According to SevenNet-l3i5 (machine-learned potential), Ti3MoCN3 (Pmm2, #25) has an arithmetic mean of the Voigt and Reuss shear moduli of 76.25 GPa, a Hill Young's modulus EH of 209.4 GPa, a Hill-averaged Poisson ratio of 0.373, a polycrystalline longitudinal sound velocity of 7.852 km s⁻¹, a shear sound speed (polycrystalline) of 3.529 km s⁻¹ and a Debye temperature from elastic wave velocities of 550.9 K. At the PET-OMat-S (machine-learned potential) level, Ti2FeB6 (R-3m, #166) shows an arithmetic mean of the Voigt and Reuss shear moduli of 186.4 GPa, a Hill Young's modulus EH of 444.1 GPa, an elastic stiffness coefficient c11 of 551.5 GPa, an elastic stiffness coefficient c12 of 121.0 GPa, an elastic stiffness coefficient c13 of 107.4 GPa and an elastic stiffness coefficient c33 of 407.0 GPa. According to PET-OMAD-S (machine-learned potential), TiNbRu6 (P4/mmm, #123) has an arithmetic mean of the Voigt and Reuss shear moduli of 105.5 GPa, a Hill Young's modulus EH of 279.4 GPa, an elastic stiffness coefficient c11 of 356.7 GPa, an elastic stiffness coefficient c12 of 216.7 GPa, an elastic stiffness coefficient c13 of 220.6 GPa and an elastic stiffness coefficient c33 of 350.6 GPa. According to PET-OMAD-S (machine-learned potential), Zr3MoRu2 (P4/mmm, #123) has an arithmetic mean of the Voigt and Reuss shear moduli of 58.86 GPa, a Hill Young's modulus EH of 158.0 GPa, an elastic stiffness coefficient c11 of 292.1 GPa, an elastic stiffness coefficient c12 of 112.8 GPa, an elastic stiffness coefficient c13 of 101.4 GPa and an elastic stiffness coefficient c33 of 289.6 GPa. According to PET-MAD-S 1.6 (machine-learned potential), ordered SnS0.2Se0.2Te0.6 (Cm, #8) has an arithmetic mean of the Voigt and Reuss shear moduli of 16.62 GPa, a Hill Young's modulus EH of 41.55 GPa, a Hill-averaged Poisson ratio of 0.250, a polycrystalline longitudinal sound velocity of 2.901 km s⁻¹, a shear sound speed (polycrystalline) of 1.675 km s⁻¹ and a Debye temperature from elastic wave velocities of 177.2 K. At the PET-OMAD-S (machine-learned potential) level, L10 VPt shows an arithmetic mean of the Voigt and Reuss shear moduli of 155.5 GPa, a Hill Young's modulus EH of 387.5 GPa, an elastic stiffness coefficient c11 of 533.3 GPa, an elastic stiffness coefficient c12 of 79.38 GPa, an elastic stiffness coefficient c13 of 160.5 GPa and an elastic stiffness coefficient c33 of 422.6 GPa. According to MACE-MPA-0 (machine-learned potential), Hf2CrN (P63/mmc, #194) (remark: not the ground state) has an arithmetic mean of the Voigt and Reuss shear moduli of 56.08 GPa, a Hill Young's modulus EH of 146.8 GPa, an elastic stiffness coefficient c11 of 271.6 GPa, an elastic stiffness coefficient c12 of 120.9 GPa, an elastic stiffness coefficient c13 of 61.30 GPa and an elastic stiffness coefficient c33 of 174.1 GPa. According to Stillinger-Weber (force field), Hg6S3Se2Te (P31m, #157) has an arithmetic mean of the Voigt and Reuss shear moduli of 20.19 GPa, a Hill Young's modulus EH of 54.22 GPa, an elastic stiffness coefficient c11 of 86.33 GPa, an elastic stiffness coefficient c12 of 45.69 GPa, an elastic stiffness coefficient c13 of 40.80 GPa and an elastic stiffness coefficient c33 of 89.61 GPa. At the PBEsol level, Mg2YNbO6 (R3) shows an arithmetic mean of the Voigt and Reuss shear moduli of 73.20 GPa, a Hill Young's modulus EH of 187.3 GPa, an elastic stiffness coefficient c11 of 262.0 GPa, an elastic stiffness coefficient c12 of 115.7 GPa and an elastic stiffness coefficient c13 of 79.95 GPa. According to PBEsol, Ca4GeTe5 (I4/mmm) has an arithmetic mean of the Voigt and Reuss shear moduli of 26.71 GPa, a Hill Young's modulus EH of 66.31 GPa, an elastic stiffness coefficient c11 of 78.46 GPa, an elastic stiffness coefficient c12 of 38.77 GPa and an elastic stiffness coefficient c13 of 12.20 GPa. At the MACE-MPA-0 (machine-learned potential) level, Lu2PtAl3 (R-3m, #166) shows an arithmetic mean of the Voigt and Reuss shear moduli of 62.82 GPa, a Hill Young's modulus EH of 157.9 GPa, an elastic stiffness coefficient c11 of 186.9 GPa, an elastic stiffness coefficient c12 of 68.55 GPa, an elastic stiffness coefficient c13 of 67.23 GPa and an elastic stiffness coefficient c33 of 194.6 GPa. According to PET-OMAD-S (machine-learned potential), KIrTe2 (P-3m1, #164) has an arithmetic mean of the Voigt and Reuss shear moduli of 26.81 GPa, a Hill Young's modulus EH of 67.96 GPa, an elastic stiffness coefficient c11 of 107.3 GPa, an elastic stiffness coefficient c12 of 38.62 GPa, an elastic stiffness coefficient c13 of 27.44 GPa and an elastic stiffness coefficient c33 of 59.36 GPa. At the PET-OMat-S (machine-learned potential) level, In6PAs3Sb2 (P-4m2, #115) shows an arithmetic mean of the Voigt and Reuss shear moduli of 22.43 GPa, a Hill Young's modulus EH of 57.57 GPa, an elastic stiffness coefficient c11 of 79.66 GPa, an elastic stiffness coefficient c12 of 18.55 GPa, an elastic stiffness coefficient c13 of 34.57 GPa and an elastic stiffness coefficient c33 of 63.49 GPa. According to PET-OMat-S (machine-learned potential), In4BSb5 (R3m, #160) has an arithmetic mean of the Voigt and Reuss shear moduli of 17.09 GPa, a Hill Young's modulus EH of 45.13 GPa, an elastic stiffness coefficient c11 of 61.34 GPa, an elastic stiffness coefficient c12 of 33.07 GPa, an elastic stiffness coefficient c13 of 26.25 GPa and an elastic stiffness coefficient c33 of 85.54 GPa. At the PBEsol level, ordered Ga0.5Al1.5NP (P3m1, #156) shows an arithmetic mean of the Voigt and Reuss shear moduli of 51.42 GPa, a Hill Young's modulus EH of 134.1 GPa, an elastic stiffness coefficient c11 of 178.6 GPa, an elastic stiffness coefficient c12 of 71.79 GPa, an elastic stiffness coefficient c13 of 75.35 GPa and an elastic stiffness coefficient c33 of 234.4 GPa. According to MACE-MPA-0+D3(BJ) (machine-learned potential), Mg2GeO4 (Cmc21, #36) has an arithmetic mean of the Voigt and Reuss shear moduli of 76.52 GPa, a Hill Young's modulus EH of 197.8 GPa, a Hill-averaged Poisson ratio of 0.292, a polycrystalline longitudinal sound velocity of 7.495 km s⁻¹, a shear sound speed (polycrystalline) of 4.062 km s⁻¹ and a Debye temperature from elastic wave velocities of 637.7 K. When Mg2GeO4 (Pnma) is measured, the longitudinal speed of sound is 7.4 km/s (polycrystal, 98.3% dense, 293 K, ultrasonic). When Mg2GeO4 (olivine structure, Pnma) is measured, the transverse speed of sound is 4.22 km/s (polycrystal, bulk density 3.97 g/cm3). When Mg2GeO4 (spinel, Fd-3m) is measured, the shear modulus is 110 GPa (single crystal, 298 K). At the Stillinger-Weber (force field) level, ordered Zn0.2Hg0.8Se0.4Te0.6 (I-4m2, #119) shows an arithmetic mean of the Voigt and Reuss shear moduli of 16.63 GPa, a Hill Young's modulus EH of 44.67 GPa, an elastic stiffness coefficient c11 of 72.24 GPa, an elastic stiffness coefficient c12 of 31.39 GPa, an elastic stiffness coefficient c13 of 38.69 GPa and an elastic stiffness coefficient c33 of 64.33 GPa. At the PET-OMAD-S (machine-learned potential) level, Sc3GeS2 (P-3m1, #164) shows an arithmetic mean of the Voigt and Reuss shear moduli of 50.99 GPa, a Hill Young's modulus EH of 129.7 GPa, an elastic stiffness coefficient c11 of 151.5 GPa, an elastic stiffness coefficient c12 of 52.77 GPa, an elastic stiffness coefficient c13 of 73.00 GPa and an elastic stiffness coefficient c33 of 153.6 GPa. At the PET-OMAD-S (machine-learned potential) level, AgIn3As2Se2 (P-4m2, #115) shows an arithmetic mean of the Voigt and Reuss shear moduli of 19.15 GPa, a Hill Young's modulus EH of 51.20 GPa, an elastic stiffness coefficient c11 of 84.48 GPa, an elastic stiffness coefficient c12 of 29.45 GPa, an elastic stiffness coefficient c13 of 44.01 GPa and an elastic stiffness coefficient c33 of 66.61 GPa. According to PET-OMat-S (machine-learned potential), YAgAs (P-6m2, #187) has an arithmetic mean of the Voigt and Reuss shear moduli of 27.42 GPa, a Hill Young's modulus EH of 73.65 GPa, an elastic stiffness coefficient c11 of 128.7 GPa, an elastic stiffness coefficient c12 of 95.60 GPa, an elastic stiffness coefficient c13 of 44.21 GPa and an elastic stiffness coefficient c33 of 102.3 GPa. At the PET-MAD-S 1.6 (machine-learned potential) level, TiSi3C4 (R3m) shows an arithmetic mean of the Voigt and Reuss shear moduli of 127.9 GPa, a Hill Young's modulus EH of 315.4 GPa, an elastic stiffness coefficient c11 of 426.8 GPa, an elastic stiffness coefficient c12 of 98.38 GPa, an elastic stiffness coefficient c13 of 68.03 GPa and an elastic stiffness coefficient c33 of 448.3 GPa. According to PET-OMAD-S (machine-learned potential), HfNi2P2 (P-3m1) has an arithmetic mean of the Voigt and Reuss shear moduli of 67.60 GPa, a Hill Young's modulus EH of 179.4 GPa, an elastic stiffness coefficient c11 of 272.1 GPa, an elastic stiffness coefficient c12 of 126.7 GPa, an elastic stiffness coefficient c13 of 118.4 GPa and an elastic stiffness coefficient c33 of 286.3 GPa. At the MACE-MPA-0 (machine-learned potential) level, Sc2Co2MnFeGe4 (C222) (remark: not the ground state) shows an arithmetic mean of the Voigt and Reuss shear moduli of 50.27 GPa, a Hill Young's modulus EH of 131.9 GPa, a maximum phonon frequency at Γ (simulation cell) of 291.7 cm⁻¹, an enthalpy of mixing ΔH_mix from the I-4m2 end members ScCoFeGe2 and ScCoMnGe2 of 7.550 meV atom⁻¹, a Hill-averaged Poisson ratio of 0.311 and a polycrystalline longitudinal sound velocity of 5.234 km s⁻¹. At the PET-MAD-S 1.6 (machine-learned potential) level, MgGaScSe2Te2 (C2, #5) shows an arithmetic mean of the Voigt and Reuss shear moduli of 12.69 GPa, a Hill Young's modulus EH of 33.15 GPa, a Hill-averaged Poisson ratio of 0.306, a polycrystalline longitudinal sound velocity of 3.271 km s⁻¹, a shear sound speed (polycrystalline) of 1.730 km s⁻¹ and a Debye temperature from elastic wave velocities of 183.5 K.